First-principles data

1. CaLa2Ni6 [P6/mmm]: DFT (r2SCAN) shear modulus 33 GPa, Young's modulus 88 GPa
2. PrNi5B2 [Immm]: DFT (r2SCAN) shear modulus 82 GPa, Young's modulus 212 GPa
3. LiBaYO3 [Cmcm]: r²SCAN+rVV10 shear modulus 52 GPa, Young's modulus 134 GPa
4. Ti6Ga2N [P4/mmm]: DFT (r2SCAN) shear modulus 52 GPa, Young's modulus 140 GPa
5. Nd2SnTe [I4_1/amd]: DFT (r2SCAN) shear modulus 33 GPa, Young's modulus 82 GPa
6. LiWO3 [R3c]: r²SCAN+rVV10 shear modulus 103 GPa, Young's modulus 251 GPa
7. K2CdTe2 [Ibam]: r²SCAN+rVV10 shear modulus 7.2 GPa, Young's modulus 19.1 GPa
8. CaIrZn2 [Pnma]: DFT (r2SCAN) shear modulus 26 GPa, Young's modulus 69 GPa
9. K3Au3Br8 [C2/c]: r²SCAN+rVV10 shear modulus 6 GPa, Young's modulus 15 GPa
10. SrSc2O2 [I4/mmm]: r²SCAN+rVV10 shear modulus 26 GPa, Young's modulus 65 GPa
11. Ru2VGa [Fm-3m]: DFT (r2SCAN) shear modulus 131 GPa, Young's modulus 337 GPa
12. Hf3NbFe8 [P3m1]: DFT (r2SCAN) shear modulus 93 GPa, Young's modulus 232 GPa
13. Li3Ni5O10 [P1]: r²SCAN+U shear modulus 62 GPa, Young's modulus 157 GPa
14. ZrAl31Bi16Sb16 [C2]: r²SCAN+rVV10 shear modulus 23 GPa, Young's modulus 59 GPa
15. SrCu2GeS4 [P3_221]: DFT (r2SCAN) shear modulus 33 GPa, Young's modulus 85 GPa
16. SmPO4 [P6422]: r²SCAN+rVV10 shear modulus 60 GPa, Young's modulus 152 GPa [observed: SmPO4 (P21/c): shear modulus = 62 GPa (polycrystal), Young's modulus = 160 GPa (polycrystal)]
17. Sc12Ni6Te [Im-3]: r²SCAN+rVV10 shear modulus 33 GPa, Young's modulus 87 GPa
18. CsBe4(BO3)3 [Pnma]: DFT (r2SCAN) shear modulus 53 GPa, Young's modulus 130 GPa
19. C15 NpNi2: DFT (r2SCAN) shear modulus 51 GPa, Young's modulus 135 GPa
20. Mg3CuGa3 [Imm2]: DFT (r2SCAN) shear modulus 32 GPa, Young's modulus 82 GPa
21. AlGePo [R-3m]: r²SCAN+D4 shear modulus 18 GPa, Young's modulus 45 GPa
22. Pt5HgP [P4/mmm]: DFT (r2SCAN) shear modulus 57 GPa, Young's modulus 157 GPa
23. Li5Tl2 [R-3m]: DFT (r2SCAN) shear modulus 17 GPa, Young's modulus 41 GPa
24. TiNb3 [P4/mmm]: DFT (r2SCAN) shear modulus 33 GPa, Young's modulus 93 GPa [observed: Ti0.25Nb0.75 (alloy, Im-3m): Young's modulus = 104 GPa (298 K, dynamic impact)]
25. PrCoSi [P4/nmm]: DFT (r2SCAN) shear modulus 39 GPa, Young's modulus 97 GPa
26. GdCl3 [C2/m]: r²SCAN+rVV10 shear modulus 6 GPa, Young's modulus 14 GPa
27. Hf2TiO6 [Pbcn]: r²SCAN+rVV10 shear modulus 63 GPa, Young's modulus 164 GPa
28. Al7C3N3 [P6_3mc]: DFT (r2SCAN) shear modulus 125 GPa, Young's modulus 306 GPa
29. Ca3ZrSi2O9 [P21/c]: DFT (r2SCAN) shear modulus 58 GPa, Young's modulus 148 GPa
30. ordered Mg0.25Hg0.25Zn0.5Se [I-42m]: r²SCAN+rVV10 shear modulus 21 GPa, Young's modulus 55 GPa
31. NiHf15O32 [P1]: DFT (r2SCAN) shear modulus 107 GPa, Young's modulus 275 GPa
32. LaPr3Co8Sb8 [P4/mmm]: DFT (r2SCAN) shear modulus 49 GPa, Young's modulus 125 GPa